Formula & Symmetry & measured & Functional & Cell volume per atom [Å^3/atom] \\
\hline
LaInSe$_{3}$ & Pnma, #62 & - & r2SCAN+rVV10 & 28.1 \\
PbTa$_{4}$O$_{11}$ & P2/c, #13 & PbTa4O11 (R3): volume = 12.94 Å³/atom (diffraction) & r2SCANh & 12.6 \\